DFT results

crystal & space group & case & functional & remark & result & observed \\
\hline
MgCdSeS & Pca21 & - & hybrid DFT (HSE06) & - & calculated bandgap 2.78 eV & - \\
Rb2PtAs2 & Cmcm & - & a learned potential, on slabs that it relaxed and DFT didn't & - & ⟨γ⟩_Wulff (MLIP-relaxed slabs, not DFT-relaxed) 0.37 J/m^2; relative area of the predominant {hkl} family on the equilibrium crystal shape (ECS), from MLIP-optimized slabs without DFT reoptimization 39 %; Wulff shape flatness (MLIP-relaxed slabs, no DFT relaxation) 1; Wulff shape elongation (MLIP-relaxed slabs, no DFT relaxation) 2.171; equilibrium morphology sphericity (slabs optimised by ML potential, not by DFT) 0.85 & - \\
AgAlO2 & Pna21 & - & r²SCAN+rVV10 & - & volume 12.6 Å3/atom & volume 12.73 Å³/atom (diffraction) \\
Na5Gd4Si4O16F & I-4 & - & DFT (r2SCAN) & - & ρ 5.06 g/cm3; signed distance to the hull of all other phases (positive above) -6 meV/atom; cohesive energy (E_coh) 6.04 eV/atom & - \\
Fe2Pt & I4/mmm & - & DFT (r2SCAN) & - & mean formation energy of a set of vacancies 1.58 eV & - \\
Sr4FePtO8 & Cmmm & - & DFT (r2SCAN) & - & ρ 6.38 g/cm3; signed distance to the hull of all other phases (positive above) 10 meV/atom; cohesive energy (E_coh) 5.19 eV/atom & - \\
YAuTe2 & P3m1 & - & r²SCAN+rVV10 & - & calculated bandgap 0.70 eV & - \\
RbSrCl3 & R-3 & - & hybrid DFT (HSE06) & - & volume 36.9 Å3/atom & - \\
Ag2ZnSiO4 & Pc & - & the study of doping limits (r²SCAN, against HSE06's band edges) & - & upper limit of the Fermi level under n-type doping, measured down from the CBM 0.14 eV; VBM-referenced Fermi energy at the hole-doping limit 0.86 eV & - \\
Mg8Hg7Zn16GeS32 & P-42m & - & r²SCANh & - & calculated band gap including spin-orbit coupling 1.63 eV; ρ 4.46 g/cm3; signed distance to the hull of all other phases (positive above) 54 meV/atom & - \\
FeAlO3 & R-3 & - & r²SCAN+U & - & ρ 4.63 g/cm3; signed distance to the hull of all other phases (positive above) 38 meV/atom & - \\
SrMg8Cd15S24 & P1 & (-111) surface plane & DFT (r2SCAN) & - & surface energy σ 0.49 J/m^2 & - \\
Ti4FeSb2 & I4/mcm & - & DFT (r2SCAN) & - & largest atomic magnetic moment 1.75 μ_B; saturation magnetization 0.00 T; magnitude of the spin polarization at the Fermi level 0.00 %; ferromagnetic stabilization energy relative to the lowest competing magnetic order -31 meV per magnetic atom & - \\
Ni3Si2 & Cmcm & compare: mixture & LDA against the same mixture relaxed again & - & formation energy with respect to competing phases (LDA) 4 meV/atom & - \\
MgMoN2 & P63/mmc & - & r²SCANh & - & calculated bandgap 1.28 eV & - \\
NdNiO2 & P4/mmm & - & DFT (r2SCAN) & 4f moments left out & magnetic moment per atom 0.00 μ_B/atom & - \\